Computed values

compound  symmetry  case  theory  result  experiment
La3Sc  Imm2  -  BLYP  ⟨vF⟩ 1.894 10⁵ m/s  -
C40 niobium disilicide  -  -  DFT-PBEsol  lattice parameter along the a axis 4.771 Å; c lattice constant 6.572 Å; density 5.731 g cm⁻³; average nearest-neighbor distance ⟨dNN⟩ 2.573 Å; minimum pair distance r_min around Nb sites 2.604 Å  a = 4.795 Å (hexagonal), density = 5.5 g/cm³ (hexagonal)
Au3Cl2Br  I4/mmm  -  DFT-PBEsol  density 9.637 g cm⁻³; lattice parameter along the a axis 4.057 Å; Au-site bond length averaged over the 6 nearest neighbours 2.775 Å  -
Ge2HfSnO6  I4mm  at 6 GPa  DFT-PBE  calculated Eg (direct) 2.509 eV  -
stannous oxide  Cmce  initial structure: Cmce, variant 1  r²SCAN+rVV10  V/N 17.6 Å^3/atom  SnO (P4/nmm): volume = 17.46 Å³/atom (diffraction)
CuCo2  P-6m2  -  DFT-PBE  net magnetic moment μ 1.09 μ_B/atom  -
zinc metasilicate  Imm2  -  DFT-PBE  conduction-band effective mass 0.33 mₑ  -
InVP2Br2  P-6m2  uniaxial strain ∥ [1-100]: -1%  DFT (LDA)  V/N 21.8 Å^3/atom  -